formula & symmetry & system & observed & theory & remark & result \\
\hline
Fe5Mn3 & #35 & 12 GPa & - & PBEsol & - & density of states N(E) averaged over approximately E_F ± 0.2 eV 1.308 states/eV per atom; spin polarisation in the vicinity of the Fermi level 38.75 %; maximum local spin moment 2.048 μB \\
copper indium oxide (CuInO2) & #99 & 8 GPa & - & PBE & - & density of states N(E) averaged over approximately E_F ± 0.2 eV 0.269 states/eV per atom; mean magnitude of the group velocity on the Fermi surface 6.041 10⁵ m/s \\
titanium orthosilicate (TiSiO4) & #65 & +2% (001) biaxial strain & - & MACE-MPA-0+D3(BJ) (machine-learned potential) & - & mean atomic volume 9.4 Å3/atom \\
BiNaSe2 & #166 & - & - & PBE+D3(BJ) & - & computed electronic band gap 1.13 eV \\
NbFePb2O6 & #123 & in the Ba2FeNbO6 lattice & unstrained PbFe0.5Nb0.5O3 (alloy, rhombohedral perovskite, R3): ordered moment = 2.55 μB (polycrystal, for Fe, 4.2 K, neutron diffraction) & PBEsol & - & density of states N(E) averaged over approximately E_F ± 0.2 eV 0.269 states/eV per atom; spin polarisation in the vicinity of the Fermi level -50.06 %; maximum local spin moment 3.438 μB \\
1T-TaSe2 & P-3m1 & -2.25% biaxial strain in the (0001) plane, other dimensions held & - & PBE+D3(BJ) & - & frequency of the lowest Γ-point optical mode (negative values denote imaginary frequencies) 159.3 cm-1 \\
Ge3Sn3N8 & P-6 & - & - & PBEsol & doubtful & direction-averaged hole mass m_h (harmonic mean) 2.510 mₑ \\
Zr3HfSi8 & #38 & - & - & PBE & - & density of states N(E) averaged over approximately E_F ± 0.4 eV 0.240 states/eV per atom \\
strontium iron arsenide (SrFe2As2) & #139 & - & volume = 19.04 Å³/atom (diffraction) & PBEsol & - & mean atomic volume 17.4 Å3/atom \\
fluorite-type tin(IV) oxide & #225 & in the ZrO2 lattice & unstrained SnO2 (P42/mnm): Poisson's ratio = 0.29 (single crystal, Voigt-Reuss-Hill average of ultrasonic elastic constants) & r²SCAN & - & C44 12.88 GPa; polycrystalline Poisson's ratio ν (Hill average) 0.370 \\
SnSi6C7 & R3m & - & - & SevenNet-0+D3(BJ) (machine-learned potential) & - & formation energy from the elements -0.09 eV/atom \\
Ti3CN2 & #164 & +1.5% (0001) biaxial strain & - & GFN1-xTB (tight binding) & without LO-TO splitting & maximum zone-center phonon frequency (no LO-TO splitting) 488 cm-1 \\
SnPt2Cr2Sb & #160 & - & - & SCAN & not the ground state & magnetization M 1.09 Bohr magnetons per atom \\
SnHfPb2O6 & #107 & 2 GPa & - & PBEsol & - & conduction-band effective mass 0.31 mₑ \\
MoNbS4 & #187 & (0001) biaxial strain, ε_∥ = +3%, ε_⊥ = 0 & - & WC & - & DOS at the Fermi level 0.477 states/eV per atom \\
B19 PtTi & #51 & - & - & PBEsol & doubtful: it includes the strain energy of another functional's geometry & formation energy from the elements -0.92 eV/atom \\
β-plumbic oxide & - & uniaxially strained by -1% along [001] & - & PBE & - & average lateral strain 0.472 % \\
V2CN & #123 & -2.4% (110) biaxial strain & - & r²SCAN & - & mean atomic volume 8.5 Å3/atom \\
Ti3Hf2C2N3 & Cm & - & - & SevenNet-0 (machine-learned potential) & - & frequency of the lowest Γ-point optical mode (negative values denote imaginary frequencies) 96.12 cm-1 \\
Hg2AsBr & #156 & in the Cd2AsBr lattice & - & MACE-MPA-0 (machine-learned potential) & - & frequency of the lowest Γ-point optical mode (negative values denote imaginary frequencies) 18.66 cm-1 \\
SiGe & #8 & - & - & GFN1-xTB (tight binding) & - & conduction-band effective mass 0.33 mₑ \\
RuCuTi2 & P4/mmm & - & - & rev-vdW-DF2 & - & density of states N(E) averaged over approximately E_F ± 0.2 eV 0.972 states/eV per atom; mean magnitude of the group velocity on the Fermi surface 2.643 10⁵ m/s \\
TiHfN2 & #12 & - & - & WC & doubtful: it includes the strain energy of another functional's geometry & formation energy from the elements -2.12 eV/atom \\
GaInTeSe & #46 & - & - & LDA & doubtful: it includes the strain energy of another functional's geometry & formation energy from the elements -0.34 eV/atom \\
BiAgO2 & #166 & - & - & PBEsol & - & mean atomic volume 18.1 Å3/atom \\
W3MoSe8 & P-6m2 & -1% biaxial strain in the (0001) plane & - & PBE+D3(BJ) & - & mean atomic volume 19.5 Å3/atom \\
willemite-II trisilicon tetranitride & #220 & - & Si3N4 (P63/m): volume = 10.39 Å³/atom (150 K, diffraction) & PBEsol+D3 & - & mean atomic volume 9.6 Å3/atom \\
AlPtCo2 & #47 & +1.6% (100) biaxial strain & - & MACE-MPA-0 (machine-learned potential) & - & mean atomic volume 13.1 Å3/atom \\
Sr2HfRuO6 & C2/m & +1% biaxial strain in the (100) plane & - & PBE & - & computed electronic band gap 0.00 eV \\
CdCl2-type nickel dichloride & - & -2% (0001) biaxial strain & - & rev-vdW-DF2 & - & frequency of the lowest Γ-point optical mode (negative values denote imaginary frequencies) 170.8 cm-1 \\
GeSi3C4 & #6 & - & - & GFN1-xTB (tight binding) & - & computed electronic band gap 0.00 eV \\
Sn2CdMgP4 & #82 & +3% (001) biaxial strain & - & PBEsol & - & direction-averaged hole mass m_h (harmonic mean) 0.165 mₑ; strain-induced change in total energy 9.736 meV/atom; average in-plane stress (σ_xx + σ_yy)/2 (tensile > 0) 2.054 GPa \\